1. LaNiAs [I41md]: r²SCAN length of lattice vector a 4.145 Å, unit-cell edge length c 14.35 Å, density ρ 7.344 g/cm^3, avg. NN distance r_NN 2.629 Å
2. Cd3SnTe4 [I-42m], in the Zn3SnTe4 lattice: PBEsol (remark: without LO-TO splitting) highest optical phonon frequency at Γ 193 cm-1
3. MoPt2-type VNi2, -0.8% equibiaxial strain in (001): MEAM (force field) (remark: doubtful: it relaxed to a cell whose proportions differ from the given one's by over 8%) lowest zone-centre optic mode frequency (negative when imaginary) 222.0 cm-1
4. Ag4Pd4Ge [I4/mmm], in the Cu4Ag4Ge lattice: PBEsol (remark: doubtful) average DOS within approximately ±0.2 eV of the Fermi level 0.383 states/eV per atom
5. SrCu3Si2 [P6/mmm]: revTPSS average volume per atom 16 Å³/atom
6. B2 NiMn: r2SCAN-L average volume per atom 12 Å³/atom; vs experiment: volume = 13.23 Å³/atom (diffraction)
7. Mo2CrS2Se4 [P3m1], -3% biaxial strain in the (0001) plane: LDA (remark: not the ground state; doubtful) average volume per atom 18 Å³/atom
8. HgMg3STe3 [P3m1]: MACE-MPA-0 (machine-learned potential) average volume per atom 32 Å³/atom
9. Zr6PtZn [Pm-3]: r²SCAN average volume per atom 20 Å³/atom
10. Hf2InO [R3m]: HSE06 E_form -1.2 eV per atom
11. Al2ZrN2 [C2/m]: HSE06+D3(BJ) average DOS within approximately ±0.4 eV of the Fermi level 0.205 states/eV per atom
12. BaLaS2F [P4/nmm], -0.5% biaxial strain in the (100) plane: r²SCAN energy difference ΔE with respect to the unstrained lattice 0.413 meV per atom, mean in-plane stress σ_∥ (positive = tensile) -0.500 GPa
13. NbRuAs [F-43m]: revPBE0 calculated energy band gap 1.7 eV
14. Na2RaSnSe4 [I-42m]: PBEsol+SOC (remark: doubtful) directional harmonic mean hole mass ⟨1/m_h*⟩⁻¹ 0.457 m_0
15. TiAgAl5 [P4/mmm]: HSE06 calculated energy band gap 0.0 eV
16. CaAg2SiSeS3 [P1]: LDA (remark: doubtful: it relaxed to a cell whose proportions differ from the given one's by over 8%) energy of mixing ΔE_mix (reference states: CaAg2SiSe4 and CaAg2SiS4, both in space group I222) 3.353 meV per atom
17. Ge2TiCl8 [C2/m]: rVV10 lowest zone-centre optic mode frequency (negative when imaginary) -67.64 cm-1
18. Ni2In [Fd-3m], in the Cu2In lattice: MS-PBEl net spin moment 0.2 μB per atom
19. KLiSe6At2 [R3]: PBEsol (remark: doubtful) direction-averaged optical dielectric constant 9.022, mean long-wavelength refractive index 3.004
20. Mg6ZnO7 [I4/mmm], +0.8% equibiaxial strain in (110): PBEsol energy difference ΔE with respect to the unstrained lattice 1.042 meV per atom, mean in-plane stress σ_∥ (positive = tensile) 2.450 GPa
21. beta-strontium monoaluminate [P6_322], in the BaAl2O4 lattice: PBEsol lowest zone-centre optic mode frequency (negative when imaginary) -106.0 cm-1
22. PtPbSeTe [Pmn2_1]: SCAN+rVV10 average volume per atom 25 Å³/atom
23. W3Mo5 [Im-3m]: PET-OMAD-S (machine-learned potential) average volume per atom 15 Å³/atom
24. AcBr2I [Cmcm], +1% uniaxial strain along [010]: r²SCAN longest Br–X distance (X = first-shell neighbor) 4.019 Å, mean transverse normal strain -0.230 %
25. K2SrSnS4 [I-42m], -1.5% equibiaxial strain in (001): HSE06 calculated energy band gap 3.5 eV
26. Sc3Pt2Al [Immm], -3% equibiaxial strain in (001): PBEsol lowest zone-centre optic mode frequency (negative when imaginary) 62.20 cm-1
27. K2PBr5 [C2]: PBEsol average volume per atom 39 Å³/atom
28. Li2SnF6 [P-31m]: r²SCAN density ρ 4.281 g/cm^3, avg. NN distance r_NN 1.985 Å, length of lattice vector a 4.924 Å, unit-cell edge length c 4.554 Å, mean Li-site bond distance (CN = 6) 2.002 Å; vs experiment: a = 4.95, c = 4.56 Å (α, Li2ZrF6 type, low-temperature phase)
29. KYS2 [P-3m1]: HSE06 average volume per atom 26 Å³/atom; vs experiment: KYS2 (R-3m): volume = 25.54 Å³/atom (293 K, diffraction)
30. Sr2CaAl3 [P4/mmm]: r²SCAN average volume per atom 29 Å³/atom
31. Zr2C (dizirconium carbide) [P-3m1]: HSE06 average DOS within approximately ±0.2 eV of the Fermi level 0.415 states/eV per atom, average Fermi velocity 4.227 10⁵ m/s
32. BaCaF2 [R-3m], [11-20] axis strained uniaxially by +0.8%: SevenNet-l3i5+D3(BJ) (machine-learned potential) (remark: without LO-TO splitting) highest optical phonon frequency at Γ 320 cm-1